First-principles data

Stillinger-Weber (force field) predicts that tetragonal Cd2SSe [P-4m2] (-1.5% (001) biaxial strain) (remark: without LO-TO splitting) has a highest zone-center phonon frequency of 370 cm-1.
GGA-PBEsol predicts that monoclinic AlInGa4As6 [Cm] (remark: without LO-TO splitting) has a highest zone-center phonon frequency of 348 cm-1.
optB88-vdW gives rhombohedral WSTe [R3m] (remark: without LO-TO splitting) a highest zone-center phonon frequency of 381 cm-1.
MACE-MPA-0+D3(BJ) (machine-learned potential) gives Al4Te2SeS [P3m1] (at 4 GPa) (remark: without LO-TO splitting) a highest zone-center phonon frequency of 437 cm-1.
rigid-ion Morse (force field) gives orthorhombic Ba2ZrTiO6 [Amm2] (+1% (100) biaxial strain) (remark: doubtful; without LO-TO splitting) a highest zone-center phonon frequency of 820 cm-1.
SevenNet-0 (machine-learned potential) gives tetragonal RbYCuN2 [P-4m2] (remark: without LO-TO splitting) a highest zone-center phonon frequency of 522 cm-1.
GGA-PBE gives trigonal CdHgSTe [P3m1] (ε = +1% along [0001], all other strain components zero) (remark: without LO-TO splitting) a highest zone-center phonon frequency of 236 cm-1.
GGA-PBEsol gives cubic SrSnO3 [Pm-3m] (remark: without LO-TO splitting) a highest zone-center phonon frequency of 695 cm-1.
PET-MAD-S 1.6 (machine-learned potential) gives trigonal GaAlN2 [P3m1] (+1.5% (0001) biaxial strain) (remark: without LO-TO splitting) a highest zone-center phonon frequency of 705 cm-1.
CHGNet 0.3.0 (machine-learned potential) predicts that tetragonal ZrO2 [P42/nmc] (remark: without LO-TO splitting) has a highest zone-center phonon frequency of 582 cm-1. In the lab, it shows a highest zone-centre phonon of 648 cm⁻¹ (tetragonal, powder, Raman spectroscopy).
GGA-PBE predicts that CsPbCl2Br perovskite [P4/mmm] (remark: without LO-TO splitting) has a highest zone-center phonon frequency of 100 cm-1.
PET-OMAD-S (machine-learned potential) predicts that CdSnSbCl [Amm2] (remark: without LO-TO splitting) has a highest zone-center phonon frequency of 147 cm-1.
GGA-PBEsol gives cubic Ni2AgAl [Fm-3m] (remark: without LO-TO splitting) a highest zone-center phonon frequency of 277 cm-1.
MACE-MPA-0 (machine-learned potential) gives trigonal Fe3Co2Ni [P-3m1] (remark: without LO-TO splitting) a highest zone-center phonon frequency of 233 cm-1.
rev-vdW-DF2 gives trigonal NbSe2 [P-3m1] (fixed NbS2 cell) (remark: without LO-TO splitting) a highest zone-center phonon frequency of 322 cm-1.
vdW-DF predicts that rhombohedral LuIn2GaO6 [R3] (remark: without LO-TO splitting) has a highest zone-center phonon frequency of 561 cm-1.
GGA-PBE gives tetragonal LaCuAl3 [I4mm] (fixed LaAuAl3 cell) (remark: without LO-TO splitting) a highest zone-center phonon frequency of 289 cm-1.
PET-OMat-S (machine-learned potential) gives zinc-blende AlP [F-43m] (+1.6% biaxial strain in the (001) plane, other dimensions held) (remark: without LO-TO splitting) a highest zone-center phonon frequency of 412 cm-1. In the lab, unstrained AlP (sphalerite, F-43m) shows a zone-centre TO phonon of 439 cm⁻¹ (298 K).
PET-OMat-S (machine-learned potential) predicts that NaAg2BN2 [I4/mmm] (remark: without LO-TO splitting) has a highest zone-center phonon frequency of 1648 cm-1.
Stillinger-Weber (force field) predicts that tetragonal CdZn3Se2Te2 [P-4m2] (remark: without LO-TO splitting) has a highest zone-center phonon frequency of 318 cm-1.
PBEsol+D3(BJ) gives orthorhombic SnGeO4 [Cmmm] (+1% (001) biaxial strain) (remark: without LO-TO splitting) a highest zone-center phonon frequency of 761 cm-1.
GGA-PBEsol predicts that a sheet of GaS (on the lattice of GaSe) (remark: without LO-TO splitting) has a highest zone-center phonon frequency of 338 cm-1.
rev-vdW-DF2 gives hexagonal Ge2SiC [P-6m2] (at a pressure of 1 GPa) (remark: without LO-TO splitting) a highest zone-center phonon frequency of 491 cm-1.
PBE+D3 gives PbAlS2F [P4/mmm] (+2.25% shear strain between [001] and [100]) (remark: doubtful; without LO-TO splitting) a highest zone-center phonon frequency of 400 cm-1.